* rhombohedral ordered Zn0.5Cd0.5Te (No. 160): MACE-MPA-0 (machine-learned potential) energy relative to the P-4m2 phase 7.36 meV atom⁻¹
* cubic Ag7Li (No. 225): PET-OMAD-S (machine-learned potential) formation energy from the elements -0.1 eV atom⁻¹
* cubic O3PbTi (No. 221), using the PbSnO3 cell parameters: DFT-PBEsol (remark: without LO-TO splitting) highest Γ-point phonon frequency 399 cm⁻¹; vs experiment: unstrained O3PbTi (tetragonal perovskite, P4mm): highest zone-centre phonon = 626.8 cm⁻¹ (ceramic, 300 K, unpolarised Raman)
* orthorhombic AlAs4B3 (No. 44): PBE+D3(BJ) average volume per atom 19 Å^3/atom
* trigonal ordered ZnS0.5Se0.5 (No. 156), +0.75% uniaxial deformation along [11-20]: HSE06@PBE theoretical energy gap 2.4 eV
* YSc2GaN4 (R3m): DFT-PBE reciprocal of the direction-averaged inverse hole effective mass 0.637 m₀
* orthorhombic Co7Fe2MnPt2 (No. 25), [100], [010] shear strain component = +4.5%: DFT (r2SCAN) theoretical energy gap 0.0 eV
* Ba2HfTiSe6 (P-3m1): SevenNet-l3i5 (machine-learned potential) wavenumber of the lowest-lying optical phonon at the Brillouin zone centre (negative if imaginary) -44.72 cm⁻¹
* rhombohedral GaInPSb (No. 160): PET-OMAD-S (machine-learned potential) average volume per atom 27 Å^3/atom
* cubic O3TiY (No. 221), using the YAlO3 cell parameters: DFT (r2SCAN) density of states within about 0.2 eV of the Fermi energy 0.308 states/eV per atom, maximum local spin moment 0.000 μB; vs experiment: unstrained O3TiY (Pnma): ordered moment = 0.77 μB (powder, for Ti, low temperature, neutron diffraction)
* monoclinic HfPtSe2Te2 (No. 10), under 1.5 GPa: DFT (r2SCAN) longest Pt bond length in the first coordination shell 2.759 Å, (V − V_0)/V_0 -5.880 %
* defect chalcopyrite Al2Se4Zn: DFT (LDA) wavenumber of the lowest-lying optical phonon at the Brillouin zone centre (negative if imaginary) 83.54 cm⁻¹
* orthorhombic AsGaInSb (No. 25), +2% uniaxial deformation along [010]: PET-OMat-S (machine-learned potential) E(ε) − E(0) 2.602 meV atom⁻¹, uniaxial normal stress (compression negative) 1.390 GPa
* NbVO4 (Cmmm): DFT-PBE net magnetic moment μ 0.3 μ_B/atom
* orthorhombic Bi3GaIn2 (No. 44): PET-MAD-S 1.6 (machine-learned potential) VRH shear modulus G 19.11 GPa, E_Hill 48.52 GPa, Poisson's ratio (Voigt–Reuss–Hill average) 0.270, longitudinal wave velocity of the polycrystalline aggregate 2.925 km/s, isotropic aggregate V_S 1.643 km/s, Debye temperature Θ_D from the average sound velocity 164.5 K
* monoclinic GeN2OSi (No. 9), +3% isotropic strain within the (001) plane: DFT-PBE conduction-band effective mass 0.40 m₀